Simulation summary

TaRhCo2 (space group P4/mmm)
functional: PBE
formation energy: -0.34 eV per atom

fct CoPt
functional: EAM (force field)
remark: without LO-TO splitting
highest zone-center phonon: 245 cm⁻¹

2H-AgAlO₂, +1.5% equibiaxial strain in (0001)
functional: PBEsol
strain normal to the (0001) plane: -0.445 %

HfTa2Nb2Si5 (space group R3m)
functional: SevenNet-0 (machine-learned potential)
remark: doubtful: it relaxed to a cell whose proportions differ from the given one's by over 8%
elastic constant C44: 100.2 GPa
Poisson's ratio (Hill average): 0.392
longitudinal speed of sound in a polycrystal: 4.761 km/s
transverse speed of sound in a polycrystal: 2.009 km/s
elastic Debye temperature: 262.2 K

ZrTiGe2 (space group Amm2), -1% biaxial strain in the (001) plane
functional: LDA
longest distance from Zr to its first shell of neighbours: 3.237 Å
strain normal to the (001) plane: 1.118 %

hexagonal GeMnNi (space group No. 194)
functional: LDA
density of states within about 0.2 eV of the Fermi level: 0.724 states/eV per atom
spin polarisation near the Fermi level: -14.75 %
largest spin moment on one atom: 2.557 μB

tetragonal Mn₂Sb
functional: LAK
remark: not the ground state
density of states within about 0.2 eV of the Fermi level: 0.619 states/eV per atom
spin polarisation near the Fermi level: -44.40 %
largest spin moment on one atom: 3.994 μB
measured: ordered moment 2.13 μB (Cu2Sb type, for Mn, Mn I site)

hafnium molybdenum titanium oxide HfMoTiO₆ (space group No. 44)
functional: PBE
remark: doubtful
hole mass (harmonic mean over directions): 1.731 m_e
largest spin moment on one atom: 1.158 μB

hafnium titanium oxide HfTi₃O₈ (space group No. 65)
functional: SevenNet-l3i5 (machine-learned potential)
volume: 11.2 Å³ per atom

LiCuO2 (space group C2/m)
functional: MACE-MPA-0 (machine-learned potential)
formation energy: -1.23 eV per atom

spinel Co₂NiS₄, uniaxially strained by +1.6% along [110]
functional: PET-OMat-S (machine-learned potential)
energy relative to the unstrained cell: 0.937 meV/atom
uniaxial stress, positive in tension: 1.859 GPa

magnesium zinc oxide Mg₅Zn₂O₇ (space group No. 166), uniaxially strained by -2.25% along [112̄0]
functional: PBEsol
computed band gap: 3.14 eV

PbSb2O6-type CaSb2O6 (space group P-31m)
functional: PET-OMat-S (machine-learned potential)
volume: 13.9 Å³ per atom
measured: volume 13.27 Å³/atom (294 K, diffraction)

barium strontium zirconium oxide BaSrZr₂O₆ (space group No. 225), at 16 GPa
functional: PBEsol
electron effective mass: 0.45 electron masses

cubic HfO₃Sr (space group No. 221)
functional: PET-OMat-S (machine-learned potential)
shear modulus (Hill average): 97.83 GPa
Young's modulus (Hill average): 244.3 GPa
elastic constant C11: 336.0 GPa
elastic constant C12: 75.24 GPa
elastic constant C44: 80.62 GPa
Poisson's ratio (Hill average): 0.249
measured: HfO3Sr (orthorhombic perovskite, Pnma): shear modulus 87.9 GPa (ceramic, 298 K, 91% dense, ultrasonic pulse-echo); HfO3Sr (perovskite, Pnma): Young's modulus 220 GPa (polycrystal, 91% dense)

CMg₂Na₂S (space group No. 99)
functional: PBEsol
hole mass (harmonic mean over directions): 0.927 m_e

Al4SeS3 (space group Pm)
functional: PBEsol
bulk modulus: 31 GPa

S₇SeSn₄ (space group No. 160), uniaxially strained by +1% along [0001]
functional: PBE
lattice constant a: 7.519 Å
lattice constant c: 18.41 Å
density: 4.300 g/cm³
mean distance to the nearest neighbour: 2.616 Å
shortest distance from S to its first shell of neighbours: 2.603 Å
longest distance from S to its first shell of neighbours: 2.616 Å

strontium indium manganese germanide Sr₂InMnGe₂ (space group No. 62)
functional: PBE
lattice constant a: 7.083 Å
lattice constant b: 4.692 Å
lattice constant c: 18.29 Å

rock-salt PbTe (space group No. 225)
functional: PBEsol
remark: without LO-TO splitting
highest zone-center phonon: 45 cm⁻¹
measured: highest zone-centre phonon 31.46 cm⁻¹ (rocksalt, 296 K, inelastic neutron scattering)

Pb8S7Se (space group P2/m), +1.5% biaxial strain in the (001) plane, other dimensions held
functional: r²SCAN
energy relative to the unstrained cell: 4.528 meV/atom
mean in-plane stress, positive in tension: 1.803 GPa

CdMnSeTe (space group No. 160), uniaxially strained by -1% along [0001]
functional: LDA
remark: not the ground state
electron effective mass: 0.70 electron masses

Pb2CuWO6 (space group I4/m)
functional: PBEsol
volume: 12.6 Å³ per atom

EuCa intermetallic (space group No. 123)
functional: r²SCAN
remark: not the ground state
computed band gap: 0.00 eV

GeSSe (space group No. 156)
functional: PBE+D3(BJ)
elastic constant C44: 11.09 GPa

Y2PdInPb4 (space group P4/mmm)
functional: PET-OMAD-S (machine-learned potential)
shear modulus (Hill average): 16.43 GPa
Young's modulus (Hill average): 45.29 GPa
elastic constant C11: 75.11 GPa
elastic constant C12: 64.65 GPa
elastic constant C13: 49.32 GPa
elastic constant C33: 83.74 GPa

NiCuAl₂ intermetallic (space group No. 123), uniaxially strained by +3% along [001]
functional: PBEsol
density of states within about 0.2 eV of the Fermi level: 0.228 states/eV per atom
mean Fermi velocity: 9.150 10⁵ m/s
uniaxial stress, positive in tension: 2.193 GPa

potassium lanthanum iridium oxide KLaIrO₄ (space group No. 107), -0.75% equibiaxial strain in (110)
functional: PBEsol
density of states within about 0.2 eV of the Fermi level: 0.518 states/eV per atom
energy relative to the unstrained cell: 1.271 meV/atom
mean in-plane stress, positive in tension: -1.911 GPa

3C-CSi (space group No. 216), at 2 GPa
functional: SevenNet-l3i5 (machine-learned potential)
volume: 10.4 Å³ per atom
measured: CSi (F-43m) at ambient pressure: volume 10.35 Å³/atom (diffraction)

barium niobium tin oxide Ba₂NbSnO₆ (space group No. 123), at 12 GPa
functional: rev-vdW-DF2
density of states at the Fermi level: 0.444 states/eV per atom

θ-NTa (space group No. 187), +3.6% axial strain along [0001] at fixed cross-section
functional: PBEsol
remark: without LO-TO splitting
highest zone-center phonon: 489 cm⁻¹

GeHfO₄ (space group No. 65), at the lattice parameters of HfSiO₄
functional: PBE
lowest optical phonon at the zone centre (negative if imaginary): 16.60 cm⁻¹
mean electronic relative permittivity: 4.471
long-wavelength refractive index (mean over directions): 2.114